Measurements on Co7Gd2 (R-3m) find a volume of 14.70 Å³/atom (diffraction).
Task: estimate the DFT-r2SCAN result for 3R-Co7Gd2.
Answer: volume 14.5 Å³ per atom

Q: What does DFT-PBE give for SnScLi (F-43m, No. 216)?
A: The volume is 21.1 Å³ per atom.